DFT results

Measurements on CdTe (F-43m) find a volume of 34.01 Å³/atom (diffraction). PBE+D4 predicts that wurtzite cadmium(II) telluride (P63mc) has a volume of 35 A^3/atom.
As measured, unstrained CaCN2 (R-3m) has a volume of 14.54 Å³/atom (diffraction). DFT-r2SCAN gives CaCN2 (calcium carbodiimide) (R-3m) ((0001)-plane biaxial strain: +1%) a volume of 15 A^3/atom.
DFT-r2SCAN predicts that La6AlPb intermetallic (P4/mmm) has a volume of 32 A^3/atom.
As measured, Sb2Se3 (Pnma) has a volume of 27.09 Å³/atom (diffraction). MACE-MPA-0+D3(BJ) (machine-learned potential) predicts that Sb2Se3 (diantimony triselenide) (Pnma) has a volume of 27 A^3/atom.
DFT-PBEsol gives GaInPAs (Cm) a volume of 24 A^3/atom.
In the lab, Ge (Fd-3m) shows a volume of 22.63 Å³/atom (298 K, diffraction). DFT-PBE predicts that diamond-cubic germanium (Fd-3m) has a volume of 24 A^3/atom.
DFT (LDA) predicts that PtPdTe2Se2 (P2/m) has a volume of 21 A^3/atom.
PBE+D3(BJ) predicts that the hafnium platinum sulfide HfPtS4 (P2/m) ((100)-plane biaxial strain: +2%) has a volume of 20 A^3/atom.
Experimentally, GaN (P63mc) has a volume of 11.52 Å³/atom (diffraction). PBE+D3(BJ) predicts that wurtzite gallium mononitride has a volume of 12 A^3/atom.
BLYP gives Mo7CrN8 (P3m1) (+3.6% biaxial strain in the (0001) plane) a volume of 11 A^3/atom.
In the lab, Pt (Fm-3m) shows a volume of 15.09 Å³/atom (diffraction). DFT-PBE gives face-centered cubic platinum a volume of 16 A^3/atom.
optB88-vdW gives the cobalt nickel silicide Co2NiSi6 (P-3m1) (4 GPa) a volume of 13 A^3/atom.
revPBE gives spinel magnesium gallium oxide (Fd-3m) ((001)-plane biaxial strain: +1.5%) a volume of 11 A^3/atom.
SevenNet-l3i5 (machine-learned potential) predicts that Co6HfZr2Si6 (C2/m) has a volume of 14 A^3/atom.
MACE-MPA-0 (machine-learned potential) gives the iron gallium nitride Fe3GaN (Pm-3m) a volume of 11 A^3/atom.
DFT-PBEsol gives Hg2ScSe3F (P-6m2) a volume of 20 A^3/atom.
PET-MAD-S 1.6 (machine-learned potential) gives HgZn7Se4S4 (Pm) a volume of 22 A^3/atom.
rigid-ion Morse (force field) predicts that ordered Ge0.5Si0.5O2 (P21/c) ([100] axis strained uniaxially by +0.5%) has a volume of 9 A^3/atom.
DFT-PBE predicts that Mn3AlSi (Pm-3m) (at 10 GPa) has a volume of 15 A^3/atom.
DFT (LDA) gives cubic antiperovskite Ba3NAs ([111] axis strained uniaxially by -0.5%) a volume of 30 A^3/atom.
PET-OMAD-S (machine-learned potential) predicts that the tantalum tungsten carbide TaWC2 (Imma) has a volume of 11 A^3/atom.
DFT (LDA) predicts that In4Al2N4AsP (Cm) has a volume of 17 A^3/atom.
DFT-PBEsol predicts that Zr3Al3C5 (P63/mmc) (+1% uniaxial strain along [0001]) has a volume of 12 A^3/atom.
PBE+D3(BJ) predicts that NbWS2Se2 (P3m1) has a volume of 19 A^3/atom.
Experiment gives PdTe2 (P-3m1) at ambient pressure a volume of 23.90 Å³/atom (113 K, diffraction). rSCAN gives PdTe2 (P-3m1) (at 6 GPa) a volume of 23 A^3/atom.
PET-OMAD-S (machine-learned potential) predicts that SrTiB4C4 (P4/m) has a volume of 10 A^3/atom.
DFT-r2SCAN predicts that the cadmium cobalt oxide CdCo4O5 (I-4m2) has a volume of 13 A^3/atom.
DFT-r2SCAN predicts that B6N5As (Cm) has a volume of 7 A^3/atom.
In experiments on unstrained LiNbO3 (R-3), the volume is 11.26 Å³/atom (diffraction). DFT-PBEsol gives ilmenite-type LiNbO3 (R-3) (-1.5% biaxial strain in the (0001) plane) a volume of 11 A^3/atom.
DFT-PBEsol gives the tantalum tungsten carbide Ta5W3C8 (R-3m) a volume of 11 A^3/atom.
DFT-PBE predicts that CsK3Cl4 (R-3m) (-1.6% uniaxial strain along [11-20]) has a volume of 35 A^3/atom.
SevenNet-l3i5 (machine-learned potential) gives NaCrO2 (sodium chromium oxide) (C2/m) a volume of 11 A^3/atom.